First-principles data

| formula | symmetry | experimental value | functional | volume [Å³ per atom] |
|---|---|---|---|---|
| AgSbS2 (silver antimony sulfide) | P4mm | AgSbS2 (C2/c): volume = 23.17 Å³/atom (diffraction) | MACE-MPA-0 (machine-learned potential) | 23.4 |
| Sr2AgPdNi2Au6 | C2 | - | PBEsol | 19.0 |